Calculated properties

Within DFT-r2SCAN, SrSi2B2O8 (space group Pnma) is found to have an orientation-averaged linear expansion coefficient α(300 K) of 4.6 ppm/°C, a mean CLTE, 300 K to 1000 K of 6.3 ppm/°C, a mean linear CTE at 300 K (full QHA) of 4.7 ppm/°C, an average Gruneisen parameter at 300 K of 0.60, an isochoric temperature derivative of pressure at 300 K of 1.3 MPa/K and a volumetric expansion from zero-point vibrations relative to the static lattice of 0.86 % of volume. Pt₂Si (space group I4/mmm) was studied in DFT-r2SCAN, where its orientation-averaged linear expansion coefficient α(300 K) equals 8.2 ppm/°C, its mean CLTE, 300 K to 1000 K equals 8.7 ppm/°C, its mean linear CTE at 300 K (full QHA) equals 8.6 ppm/°C, its average Gruneisen parameter at 300 K equals 2.20, its isochoric temperature derivative of pressure at 300 K equals 5.4 MPa/K and its volumetric expansion from zero-point vibrations relative to the static lattice equals 0.37 % of volume. Hf₆Pd₇Al₁₆ (space group Fm3̄m) was studied in DFT-r2SCAN, where its orientation-averaged linear expansion coefficient α(300 K) equals 9.6 ppm/°C, its mean CLTE, 300 K to 1000 K equals 10.3 ppm/°C, its mean linear CTE at 300 K (full QHA) equals 10.1 ppm/°C, its average Gruneisen parameter at 300 K equals 1.73, its isochoric temperature derivative of pressure at 300 K equals 4.0 MPa/K and its volumetric expansion from zero-point vibrations relative to the static lattice equals 0.48 % of volume. Within DFT-r2SCAN, Ba₂PrSbO₆ (space group R3̄) is found to have an orientation-averaged linear expansion coefficient α(300 K) of 8.3 ppm/°C, a mean linear CTE at 300 K (full QHA) of 8.8 ppm/°C, an average Gruneisen parameter at 300 K of 1.50, an isochoric temperature derivative of pressure at 300 K of 3.2 MPa/K, a volumetric expansion from zero-point vibrations relative to the static lattice of 0.55 % of volume and a mean atomic volume V_at (T = 300 K) of 16.18 A^3/atom. MoO₃-II was studied in r²SCAN+rVV10, where its orientation-averaged linear expansion coefficient α(300 K) equals 16.1 ppm/°C, its average Gruneisen parameter at 300 K equals 0.75, its isochoric temperature derivative of pressure at 300 K equals 1.8 MPa/K, its volumetric expansion from zero-point vibrations relative to the static lattice equals 0.67 % of volume, its mean atomic volume V_at (T = 300 K) equals 12.56 A^3/atom and its crystal density (300 K) equals 4.76 g cm⁻³. Measurements on MoO3 (Pnma) find a volume of 12.69 Å³/atom (diffraction) and a density of 4.696 g/cm³ (299 K). Within DFT-r2SCAN, ordered Zr₀.₂₅Ti₀.₇₅N (space group Pm3̄m) is found to have an orientation-averaged linear expansion coefficient α(300 K) of 8.8 ppm/°C, a mean CLTE, 300 K to 1000 K of 10.2 ppm/°C, a mean linear CTE at 300 K (full QHA) of 9.4 ppm/°C, an electronic part of the thermal expansion of 0.1 ppm/°C, an average Gruneisen parameter at 300 K of 2.27 and an isochoric temperature derivative of pressure at 300 K of 7.2 MPa/K. Within DFT-r2SCAN, Ni₃Pt (space group I4/mmm) is found to have an orientation-averaged linear expansion coefficient α(300 K) of 11.2 ppm/°C, a mean CLTE, 300 K to 1000 K of 11.9 ppm/°C, a mean linear CTE at 300 K (full QHA) of 12.0 ppm/°C, an electronic part of the thermal expansion of 0.1 ppm/°C, an average Gruneisen parameter at 300 K of 2.18 and an isochoric temperature derivative of pressure at 300 K of 7.3 MPa/K. MgO₂ (space group Pa3̄) was studied in DFT-r2SCAN, where its orientation-averaged linear expansion coefficient α(300 K) equals 8.8 ppm/°C, its mean CLTE, 300 K to 1000 K equals 11.0 ppm/°C, its mean linear CTE at 300 K (full QHA) equals 9.0 ppm/°C, its average Gruneisen parameter at 300 K equals 1.15, its isochoric temperature derivative of pressure at 300 K equals 3.6 MPa/K and its volumetric expansion from zero-point vibrations relative to the static lattice equals 1.09 % of volume. La2MoO6 (space group I41/acd) was studied in DFT-r2SCAN, where its orientation-averaged linear expansion coefficient α(300 K) equals 10.2 ppm/°C, its mean CLTE, 300 K to 1000 K equals 11.2 ppm/°C, its mean linear CTE at 300 K (full QHA) equals 10.8 ppm/°C, its average Gruneisen parameter at 300 K equals 1.43, its isochoric temperature derivative of pressure at 300 K equals 3.1 MPa/K and its volumetric expansion from zero-point vibrations relative to the static lattice equals 0.59 % of volume. Within DFT-r2SCAN, monoclinic GaAlO₃ is found to have an orientation-averaged linear expansion coefficient α(300 K) of 4.6 ppm/°C, a mean CLTE, 300 K to 1000 K of 6.4 ppm/°C, a mean linear CTE at 300 K (full QHA) of 4.7 ppm/°C, an average Gruneisen parameter at 300 K of 0.91, an isochoric temperature derivative of pressure at 300 K of 2.6 MPa/K and a volumetric expansion from zero-point vibrations relative to the static lattice of 0.80 % of volume. Within r²SCAN+rVV10, MoSeS (space group P3̄m1) is found to have an orientation-averaged linear expansion coefficient α(300 K) of 7.0 ppm/°C, a mean CLTE, 300 K to 1000 K of 7.5 ppm/°C, a mean linear CTE at 300 K (full QHA) of 7.3 ppm/°C, an average Gruneisen parameter at 300 K of 0.38, an isochoric temperature derivative of pressure at 300 K of 0.70 MPa/K and a volumetric expansion from zero-point vibrations relative to the static lattice of 0.33 % of volume. Within DFT-r2SCAN, V₅Sb₄ (space group I4/m) is found to have an orientation-averaged linear expansion coefficient α(300 K) of 11.3 ppm/°C, a mean linear CTE at 300 K (full QHA) of 11.6 ppm/°C, an electronic part of the thermal expansion of -0.3 ppm/°C, an average Gruneisen parameter at 300 K of 1.08, an isochoric temperature derivative of pressure at 300 K of 2.1 MPa/K and a volumetric expansion from zero-point vibrations relative to the static lattice of 0.47 % of volume. Within DFT-r2SCAN, ordered Ga₀.₅Al₁.₅O₃ (space group R3̄) is found to have an orientation-averaged linear expansion coefficient α(300 K) of 5.9 ppm/°C, a mean CLTE, 300 K to 1000 K of 7.9 ppm/°C, a mean linear CTE at 300 K (full QHA) of 6.0 ppm/°C, an average Gruneisen parameter at 300 K of 1.38, an isochoric temperature derivative of pressure at 300 K of 4.3 MPa/K and a volumetric expansion from zero-point vibrations relative to the static lattice of 0.90 % of volume. Within DFT-r2SCAN, Heusler Co₂VSi is found to have an orientation-averaged linear expansion coefficient α(300 K) of 8.4 ppm/°C, a mean CLTE, 300 K to 1000 K of 9.3 ppm/°C, a mean linear CTE at 300 K (full QHA) of 8.8 ppm/°C, an average Gruneisen parameter at 300 K of 1.79, an isochoric temperature derivative of pressure at 300 K of 6.0 MPa/K and a volumetric expansion from zero-point vibrations relative to the static lattice of 0.52 % of volume. Within DFT-r2SCAN, α-ZnP₂O₆ is found to have an orientation-averaged linear expansion coefficient α(300 K) of 7.3 ppm/°C, a mean CLTE, 300 K to 1000 K of 8.6 ppm/°C, a mean linear CTE at 300 K (full QHA) of 8.1 ppm/°C, an average Gruneisen parameter at 300 K of 0.76, an isochoric temperature derivative of pressure at 300 K of 1.8 MPa/K and a volumetric expansion from zero-point vibrations relative to the static lattice of 0.74 % of volume. Measurements on ZnP2O6 (amorphous) find a linear thermal expansion coefficient of 5.8 10⁻⁶/K. Within DFT-r2SCAN, anduoite (RuAs₂) is found to have an orientation-averaged linear expansion coefficient α(300 K) of 6.6 ppm/°C, a mean CLTE, 300 K to 1000 K of 7.1 ppm/°C, a mean linear CTE at 300 K (full QHA) of 6.8 ppm/°C, an average Gruneisen parameter at 300 K of 1.40, an isochoric temperature derivative of pressure at 300 K of 3.1 MPa/K and a volumetric expansion from zero-point vibrations relative to the static lattice of 0.35 % of volume.